PET-OMAD-S (machine-learned potential) run on CsCl-type PdCa finished: enthalpy of formation = -0.62 eV atom⁻¹
PET-OMAD-S (machine-learned potential) run on Ru-Os-Al compound RuOs3Al4 (Im-3m, No. 229) finished: enthalpy of formation = -0.42 eV atom⁻¹
PET-OMAD-S (machine-learned potential) run on Pt-Cu-Al compound Pt2CuAl (P4/mmm, No. 123) finished: enthalpy of formation = -0.71 eV atom⁻¹
DFT (LDA) run on B2 NiGa (Pm-3m, No. 221) finished: enthalpy of formation = -0.42 eV atom⁻¹ [experiment: formation enthalpy = -89.81 kJ/mol, or -0.4654 eV/atom (powder, 298 K, direct synthesis calorimetry)]
DFT-PBEsol run on AlGaNAs (Pmm2, No. 25) finished: enthalpy of formation = -0.36 eV atom⁻¹
DFT-r2SCAN run on Pb2CdTe3 (lead cadmium telluride) (P-3m1, No. 164) (remark: doubtful: it includes the strain energy of another functional's geometry) finished: enthalpy of formation = -0.46 eV atom⁻¹
vdW-DF-cx run on TaTiNbN3 (tantalum titanium niobium nitride) (I4mm, No. 107) (remark: doubtful: it includes the strain energy of another functional's geometry) finished: enthalpy of formation = -1.65 eV atom⁻¹
SevenNet-l3i5 (machine-learned potential) run on Rh-Cu-Al compound RhCuAl4 (I422, No. 97) finished: enthalpy of formation = -0.52 eV atom⁻¹
MACE-MPA-0 (machine-learned potential) run on Fe-Ag compound FeAg3 (Pm-3m, No. 221) (remark: not the ground state) finished: enthalpy of formation = 0.35 eV atom⁻¹
DFT-PBEsol run on Y2HfB6 (yttrium hafnium boride) (R-3m, No. 166) finished: enthalpy of formation = -0.75 eV atom⁻¹
DFT-r2SCAN run on Li-Sn compound Li5Sn2 (R-3m, No. 166) finished: enthalpy of formation = -0.44 eV atom⁻¹ [experiment: formation enthalpy = -282 kJ/mol (δ)]
PBE+SOC run on ZrNbC2 (zirconium niobium carbide) (P4/mmm, No. 123), superlattice with 1/1 periodicity (remark: doubtful: it includes the strain energy of another functional's geometry) finished: enthalpy of formation = -0.75 eV atom⁻¹
PBE+rVV10L run on TaVN2 (tantalum vanadium nitride) (Pmm2, No. 25) finished: enthalpy of formation = -1.21 eV atom⁻¹
DFT-r2SCAN run on NaNCO (R3m, No. 160) finished: enthalpy of formation = -1.08 eV atom⁻¹ [experiment: formation enthalpy = -405 kJ/mol (298.15 K, critically evaluated thermochemical data)]
DFT-PBE run on Mg-Au-Sn compound MgAuSn (P6_3mc, No. 186) finished: enthalpy of formation = -0.35 eV atom⁻¹
vdW-DF-C09 run on ReP2 (rhenium phosphide) (P6_3/mmc, No. 194) (remark: doubtful: it includes the strain energy of another functional's geometry) finished: enthalpy of formation = 0.23 eV atom⁻¹